* L12 ThRh₃: B3LYP formation energy per atom -0.96 eV per atom [measured: formation enthalpy = -241 kJ/mol, or -0.625 eV/atom (high-temperature direct synthesis calorimetry)]
* Pd₂HfIn (Fm3̄m): r²SCAN+rVV10 mean atomic volume 17.3 Å^3/atom
* EuIn2As2 (P63/mmc): LDA formation energy per atom -0.64 eV per atom
* GdAg₂ (I4/mmm): HSEsol local spin moment on Gd 7.12 μ_B